Simulation summary

According to GFN1-xTB (tight binding), B4SbAs2P in P-42m has a volume of 14 Å³/atom. At the PBEsol level, tetragonal La-Ir-In compound La2IrIn8 in P4/mmm, no. 123 ((001) biaxial strain, ε = +3.6%) shows a volume of 25 Å³/atom. As measured, unstrained La2IrIn8 (P4/mmm) has a volume of 24.79 Å³/atom (293 K, diffraction). According to CHGNet 0.3.0+D3(BJ) (machine-learned potential), monoclinic CrF2 (chromium fluoride) in P21/c, no. 14 ((100) biaxial strain, ε = -1.2%) has a volume of 13 Å³/atom. When unstrained CrF2 (P21/c) is measured, the volume is 12.96 Å³/atom (diffraction). At the PET-OMAD-S (machine-learned potential) level, orthorhombic TaMoN2 (tantalum molybdenum nitride) in Imm2, no. 44 (under uniaxial strain of +1.2% in the [010] direction) shows a volume of 10 Å³/atom. At the PBE+U level, monoclinic Li-Mg-Gd compound Li4Mg8Gd in C2/m, no. 12 shows a volume of 23 Å³/atom. According to PBEsol, cubic Mg3P2 (magnesium phosphide) in Pn-3m, no. 224 has a volume of 22 Å³/atom. As measured, it has a volume of 20.75 Å³/atom (diffraction). At the PET-OMAD-S (machine-learned potential) level, cubic ordered Al0.25Ga0.75P in P-43m, no. 215 ((001) biaxial strain, ε = +3%) shows a volume of 21 Å³/atom. According to MACE-MPA-0+D3(BJ) (machine-learned potential), tetragonal KScZr2O6 (potassium scandium zirconium oxide) in P4/mmm, no. 123 has a volume of 14 Å³/atom. According to PET-MAD-S 1.6 (machine-learned potential), HfSi5C4Ge2 in Pmm2 has a volume of 14 Å³/atom. According to PET-OMat-S (machine-learned potential), orthorhombic ordered In0.75Ga0.25As in Amm2, no. 38 has a volume of 28 Å³/atom. According to PBE, monoclinic ordered AlAs0.625Sb0.375 in Cm, no. 8 has a volume of 26 Å³/atom. At the MACE-MPA-0 (machine-learned potential) level, monoclinic FeCr2S2Se2 in C2/m, no. 12 ((001) biaxial strain, ε = -1.6%) shows a volume of 17 Å³/atom. At the PBE level, orthorhombic ordered Ga0.4Al0.6P0.4As0.6 in Imm2, no. 44 ((100) biaxial strain, ε = -1%) shows a volume of 22 Å³/atom. At the PET-MAD-S 1.6 (machine-learned potential) level, rhombohedral CuPb4Se4S4 in R3m, no. 160 ((0001) biaxial strain, ε = +1.2%) shows a volume of 27 Å³/atom. At the PET-OMAD-S+D3(BJ) (machine-learned potential) level, argutite (GeO2) shows a volume of 9 Å³/atom. Measurements on it find a volume of 9.21 Å³/atom (diffraction). At the EAM (force field) level, trigonal Ti-Ta-W-Co compound TiTaWCo9 in P3m1, no. 156 shows a volume of 12 Å³/atom. At the PBE level, orthorhombic PdCoB2 (palladium cobalt boride) in Pmn21, no. 31 shows a volume of 9 Å³/atom. At the PET-MAD-S 1.6 (machine-learned potential) level, γ-P3N5 in Imm2 (-2.4% uniaxial strain along [001]) shows a volume of 9 Å³/atom. Experimentally, unstrained P3N5 (Imm2) has a volume of 9.25 Å³/atom (diffraction). At the rigid-ion Morse (force field) level, GeSi3O8 in C2 (-3% uniaxial strain along [001]) shows a volume of 14 Å³/atom. At the PET-OMat-S+D3(BJ) (machine-learned potential) level, monoclinic In2Al2BAs5 in Cm, no. 8 ((001) biaxial strain, ε = -1%) shows a volume of 22 Å³/atom. At the MACE-MPA-0 (machine-learned potential) level, trigonal InGa2As2Sb in P3m1, no. 156 ((10-10) biaxial strain, ε = +1%) shows a volume of 28 Å³/atom. At the PBE level, rhombohedral LiNO3 in R-3c, no. 167 shows a volume of 10 Å³/atom. At the PBE+D3(BJ) level, trigonal SbNbAs2Cl2 in P3m1, no. 156 shows a volume of 23 Å³/atom. According to MACE-MPA-0 (machine-learned potential), tetragonal Sr2HfRuO6 (strontium hafnium ruthenium oxide) in I4/m, no. 87 has a volume of 13 Å³/atom.